DFT results

AlWMo4 (C2/m, #12), +1% biaxial strain in the (001) plane | DFT-LDA | electronic DOS in a window of about ±0.2 eV centered on the Fermi energy 0.590 states/eV per atom
Cr3Si-type Nb3Si, +0.8% uniaxial strain along [001] | r²SCAN | electronic DOS in a window of about ±0.2 eV centered on the Fermi energy 1.265 states/eV per atom | E(ε) − E(0) 0.375 meV/atom | longitudinal stress in uniaxial tension (+) or compression (−) 1.348 GPa
Co3Mn2Ge (P-3m1, #164) | SCAN | electronic DOS in a window of about ±0.2 eV centered on the Fermi energy 0.366 states/eV per atom | spin polarization near the Fermi level 78.90 % | largest local spin magnetic moment μ_spin 3.126 μ_B
ZrTaSnSe6 (Cm), on the lattice of ZrTaSnS6 | optPBE-vdW | electronic DOS in a window of about ±0.2 eV centered on the Fermi energy 0.249 states/eV per atom
YSe2 (C2/m, #12), on the lattice of ScSe2 | MVS | electronic DOS in a window of about ±0.2 eV centered on the Fermi energy 0.060 states/eV per atom
La2NiO4 (I4/mmm), +5.4% shear strain between [100] and [001] | r²SCAN (remark: not the ground state) | electronic DOS in a window of about ±0.2 eV centered on the Fermi energy 0.034 states/eV per atom | largest local spin magnetic moment μ_spin 1.658 μ_B | E(ε) − E(0) 8.951 meV/atom | shear stress σs 3.959 GPa; vs measured: unstrained La2NiO4 (phase not stated): ordered moment 1.68 μB (for Ni, neutron diffraction)
Ba2PtNi3 (R-3m), -2% uniaxial strain along [0001] | r²SCAN | electronic DOS in a window of about ±0.2 eV centered on the Fermi energy 0.428 states/eV per atom | E(ε) − E(0) 1.737 meV/atom | longitudinal stress in uniaxial tension (+) or compression (−) -1.559 GPa
Au7Si (Fm-3m, #225) | DFT-LDA | electronic DOS in a window of about ±0.2 eV centered on the Fermi energy 0.282 states/eV per atom
Al3Zn3Zr2 (Pmmm, #47) | revTPSS | electronic DOS in a window of about ±0.2 eV centered on the Fermi energy 0.299 states/eV per atom
Al4CuCo3 (P2/m, #10) | mBEEF | electronic DOS in a window of about ±0.2 eV centered on the Fermi energy 0.477 states/eV per atom
GaAu2Sc3 (P4/mmm, #123) | HSE | electronic DOS in a window of about ±0.2 eV centered on the Fermi energy 0.385 states/eV per atom
CuAg (P4/mmm, #123), +2% uniaxial strain along [100] | HSE | electronic DOS in a window of about ±0.2 eV centered on the Fermi energy 0.226 states/eV per atom | average vF 15.41 10⁵ m/s
Rh5Hf (Cmmm, #65), +0.5% biaxial strain in the (001) plane | r²SCAN | electronic DOS in a window of about ±0.2 eV centered on the Fermi energy 1.097 states/eV per atom | E(ε) − E(0) 0.854 meV/atom | average in-plane normal stress (+ tensile, − compressive) 1.786 GPa
Co4AgCu (Amm2) | SOGGA | electronic DOS in a window of about ±0.2 eV centered on the Fermi energy 1.042 states/eV per atom | spin polarization near the Fermi level -69.03 % | largest local spin magnetic moment μ_spin 1.744 μ_B
TaS2 (R-3m), -2% uniaxial strain along [11-20] | HSE06+D3(BJ) | electronic DOS in a window of about ±0.2 eV centered on the Fermi energy 0.378 states/eV per atom | average vF 6.823 10⁵ m/s
AlSnZnZr (Pmmm, #47) | DFT-LDA | electronic DOS in a window of about ±0.2 eV centered on the Fermi energy 0.447 states/eV per atom | average vF 6.071 10⁵ m/s | polycrystalline shear modulus in the Voigt-Reuss-Hill approximation 50.45 GPa | VRH-averaged elastic modulus E 130.9 GPa | Poisson's ratio νH in the Hill approximation 0.297 | longitudinal acoustic velocity (polycrystalline average) 4.971 km/s
PdCo3 (P-6m2, #187), spins ferromagnetic | MS0 | electronic DOS in a window of about ±0.2 eV centered on the Fermi energy 0.676 states/eV per atom | average vF 3.925 10⁵ m/s | spin polarization near the Fermi level -50.25 % | largest local spin magnetic moment μ_spin 1.948 μ_B
AuPd (R-3m, #166), +3% biaxial strain in the (11-20) plane | WC | electronic DOS in a window of about ±0.2 eV centered on the Fermi energy 0.716 states/eV per atom | average vF 4.836 10⁵ m/s
Co6MoTi (Fm-3m, #225) | GGA-PBEsol | electronic DOS in a window of about ±0.2 eV centered on the Fermi energy 0.996 states/eV per atom | polycrystalline shear modulus in the Voigt-Reuss-Hill approximation 153.1 GPa | VRH-averaged elastic modulus E 386.0 GPa | elastic modulus C11 411.8 GPa | elastic modulus C12 196.8 GPa | elastic modulus C44 194.1 GPa
MoP2 (Cmc21, #36), at 3 GPa | DFT-LDA | electronic DOS in a window of about ±0.2 eV centered on the Fermi energy 0.160 states/eV per atom
InSn2AgTe4 (P2/m, #10), -1.5% biaxial strain in the (100) plane | r²SCAN | electronic DOS in a window of about ±0.2 eV centered on the Fermi energy 0.402 states/eV per atom | E(ε) − E(0) 2.777 meV/atom | average in-plane normal stress (+ tensile, − compressive) -0.977 GPa
SnGePb4 (Cm) | r2SCAN+D3(BJ) | electronic DOS in a window of about ±0.2 eV centered on the Fermi energy 0.201 states/eV per atom
Pt4MgCa2Ge3 (P-4m2, #115) | HSE | electronic DOS in a window of about ±0.2 eV centered on the Fermi energy 0.424 states/eV per atom
Cu2AgAsSe4 (P-42m, #111) | DFT-LDA | electronic DOS in a window of about ±0.2 eV centered on the Fermi energy 0.610 states/eV per atom
BiTaMg (P4/nmm, #129) | GGA-PBEsol | electronic DOS in a window of about ±0.2 eV centered on the Fermi energy 0.792 states/eV per atom
θ-TaN (P-6m2, #187), +6.75% shear strain between [1-100] and [11-20] | GGA-PBEsol | electronic DOS in a window of about ±0.2 eV centered on the Fermi energy 0.040 states/eV per atom | E(ε) − E(0) 35.91 meV/atom | shear stress σs 16.28 GPa
WV3C4 (P4/mmm, #123) | GGA-PBEsol | electronic DOS in a window of about ±0.2 eV centered on the Fermi energy 0.522 states/eV per atom | elastic modulus C11 622.8 GPa | elastic modulus C12 258.4 GPa | elastic modulus C13 137.7 GPa | elastic modulus C44 188.6 GPa
SnRbTe2 (I4/mcm, #140) | LAK | electronic DOS in a window of about ±0.2 eV centered on the Fermi energy 0.308 states/eV per atom
Ir2FeW (P4/mmm, #123), on the lattice of NbFeIr2 | DFT-LDA | electronic DOS in a window of about ±0.2 eV centered on the Fermi energy 0.665 states/eV per atom | average vF 3.994 10⁵ m/s | largest local spin magnetic moment μ_spin 0.000 μ_B
L10 PtNi (P4/mmm, #123), +2.4% biaxial strain in the (100) plane, other dimensions held | r2SCAN+SOC | electronic DOS in a window of about ±0.2 eV centered on the Fermi energy 1.070 states/eV per atom | largest local spin magnetic moment μ_spin 0.920 μ_B | maximum magnitude of the site-projected orbital moment 0.069 μ_B; vs measured: unstrained Ni0.5Pt0.5 (alloy, Fm-3m): ordered moment 0.28 μB (for Ni, magnetic diffuse neutron scattering)
D022 InPd3, -3% uniaxial strain along [100] | GGA-PBEsol | electronic DOS in a window of about ±0.2 eV centered on the Fermi energy 0.499 states/eV per atom | average vF 5.455 10⁵ m/s | E(ε) − E(0) 4.628 meV/atom | longitudinal stress in uniaxial tension (+) or compression (−) -2.878 GPa
Fe (Fm-3m), +0.5% uniaxial strain along [111] | GGA-PBEsol | electronic DOS in a window of about ±0.2 eV centered on the Fermi energy 1.639 states/eV per atom | average vF 3.757 10⁵ m/s | spin polarization near the Fermi level -8.79 % | E(ε) − E(0) 0.391 meV/atom | longitudinal stress in uniaxial tension (+) or compression (−) 2.973 GPa